Crystal	Symmetry	System	Method	Result	measured
K4SnGeSe2Te2	Pm	-	HSE	theoretical min. direct gap 1.762 eV	-
Mg2TiO4	C2/m, #12	-	GW (G0W0 from r2SCAN)	theoretical min. direct gap 4.913 eV	-
zircon LuVO4	-	+2.4% biaxial strain parallel to (001)	OFR2	theoretical min. direct gap 3.140 eV	unstrained LuVO4 (I41/amd): band gap 3.79 eV (normal-incidence reflectance maximum)
InSbGeTe4	R3m, #160	-1% biaxial strain parallel to (0001)	r2SCAN+rVV10	theoretical min. direct gap 0.823 eV	-
β-cristobalite-type GeO2	I-42d	-1.2% uniaxial strain along [001]	PBEsol+D3(BJ)	theoretical min. direct gap 4.365 eV	unstrained GeO2 (rutile, P42/mnm): band gap 4.68 eV (10 K, optical absorption)
CdHgS2	R3m, #160	-	r2SCANh	theoretical min. direct gap 1.064 eV	-
MgInAlO4	R3m	+3% uniaxial strain along [0001]	GGA-PBEsol	theoretical min. direct gap 2.701 eV	-
FrLiCdTeSe	C2221	-	HSE	theoretical min. direct gap 2.318 eV	-
In3GaAs4	P-4m2, #115	-0.75% biaxial strain parallel to (110)	LC-ωPBE	theoretical min. direct gap 5.069 eV; energy difference ΔE with respect to the unstrained lattice 1.028 meV atom⁻¹; ⟨σ∥⟩ (tension positive) -0.870 GPa	unstrained In3GaAs4 (alloy, F-43m): band gap 0.57 eV (13 K, photoluminescence)
Rb2HfBr6	Fm-3m, #225	-	HSE	theoretical min. direct gap 4.427 eV	-
KNa2Ag3SbP	R3m, #160	-	GGA-PBEsol	theoretical min. direct gap 0.562 eV	-
KRbAg2O4	Amm2, #38	under 7.5 GPa pressure	r2SCAN0	theoretical min. direct gap 3.760 eV	-